Computed values

According to rev-vdW-DF2, Ge2Bi2Te5 (space group R3m) (+2.25% biaxial strain in the (0001) plane) has a lattice constant a of 4.379 Å, a lattice constant c of 53.06 Å, a density of 6.790 g/cm³, a mean distance to the nearest neighbour of 3.004 Å, a shortest distance from Ge to its first shell of neighbours of 2.868 Å and a longest distance from Ge to its first shell of neighbours of 2.876 Å. In experiments on unstrained Ge2Bi2Te5 (trigonal, P-3m1), the density is 7.28 g/cm³ (87 K, from X-ray cell).

At the PBEsol level, KCd4P3 (space group R-3m, no. 166) ((0001) plane strained biaxially by -3%) shows a lattice constant a of 4.199 Å, a lattice constant c of 35.91 Å, a density of 5.287 g/cm³, a mean distance to the nearest neighbour of 2.639 Å, a shortest distance from Cd to its first shell of neighbours of 2.487 Å and a longest distance from Cd to its first shell of neighbours of 2.692 Å. Measurements on unstrained KCd4P3 (R-3m) find a = 4.353, c = 35.381 Å (200 K, diffraction).

At the PBE level, LiZnF3 (space group Cmcm) shows a lattice constant a of 2.969 Å, a lattice constant b of 9.677 Å, a lattice constant c of 7.504 Å, a density of 3.984 g/cm³, a mean distance to the nearest neighbour of 2.016 Å and a shortest distance from F to its first shell of neighbours of 1.976 Å.

At the PBE level, Ti2AgCu3Al2 (space group Pm, no. 6) ((010) plane strained biaxially by -4.5%) shows a lattice constant a of 4.961 Å, a lattice constant b of 4.379 Å, a lattice constant c of 5.252 Å, a density of 6.652 g/cm³, a mean distance to the nearest neighbour of 2.472 Å and a shortest distance from Cu to its first shell of neighbours of 2.374 Å.

According to PBEsol, SrPbHfTiO6 (space group Pmm2) (-2.4% uniaxial strain along [100]) has a lattice constant a of 5.484 Å, a lattice constant b of 5.673 Å, a lattice constant c of 4.190 Å, a density of 7.864 g/cm³, a mean distance to the nearest neighbour of 2.048 Å and a shortest distance from Sr to its first shell of neighbours of 2.607 Å.

At the PBE level, GaAlNP (space group P3m1, no. 156) ((0001) plane strained biaxially by -0.8%) shows a lattice constant a of 3.491 Å, a lattice constant c of 11.74 Å, a density of 3.796 g/cm³, a mean distance to the nearest neighbour of 2.057 Å, a shortest distance from N to its first shell of neighbours of 1.909 Å and a longest distance from N to its first shell of neighbours of 2.094 Å.

At the rev-vdW-DF2 level, Si2SbAsTe5 (space group P3m1, no. 156) (40% unlike-species pairs, P3m1 ordering) shows a lattice constant a of 4.136 Å, a lattice constant c of 16.88 Å, a density of 5.915 g/cm³ and a mean distance to the nearest neighbour of 2.885 Å.

According to PBE, ZrNbN2 (space group P4/mmm) (+1.2% biaxial strain in the (001) plane) has a lattice constant a of 3.225 Å, a lattice constant c of 4.481 Å, a density of 7.557 g/cm³, a mean distance to the nearest neighbour of 2.241 Å, a shortest distance from N to its first shell of neighbours of 2.241 Å and a longest distance from N to its first shell of neighbours of 2.281 Å.

At the PBE level, IrCo (space group R-3m, no. 166) (remark: not the ground state) shows a lattice constant a of 2.663 Å, a lattice constant c of 12.62 Å, a density of 16.14 g/cm³, a mean distance to the nearest neighbour of 2.606 Å, a shortest distance from Co to its first shell of neighbours of 2.606 Å and a longest distance from Co to its first shell of neighbours of 2.663 Å.

According to PBE, caesium hexafluoroarsenate (space group R-3, no. 148) (remark: doubtful) has a lattice constant a of 5.866 Å and a lattice constant c of 15.90 Å. In experiments on it, a = 7.723 Å (single crystal, single-crystal X-ray diffraction).

According to PBEsol, SnSi7C5Ge3 (space group Pm, no. 6) ((010) plane strained biaxially by +1.5%) has a lattice constant a of 6.223 Å, a lattice constant b of 3.150 Å, a lattice constant c of 11.62 Å, a density of 4.412 g/cm³, a mean distance to the nearest neighbour of 2.021 Å and a shortest distance from Ge to its first shell of neighbours of 2.291 Å.

According to LDA, TiMo (space group Cmmm, no. 65) (uniaxial strain ∥ [001]: +3%) has a lattice constant a of 3.081 Å, a lattice constant b of 4.538 Å, a lattice constant c of 4.329 Å, a density of 7.892 g/cm³, a mean distance to the nearest neighbour of 2.657 Å and a shortest distance from Ti to its first shell of neighbours of 2.657 Å.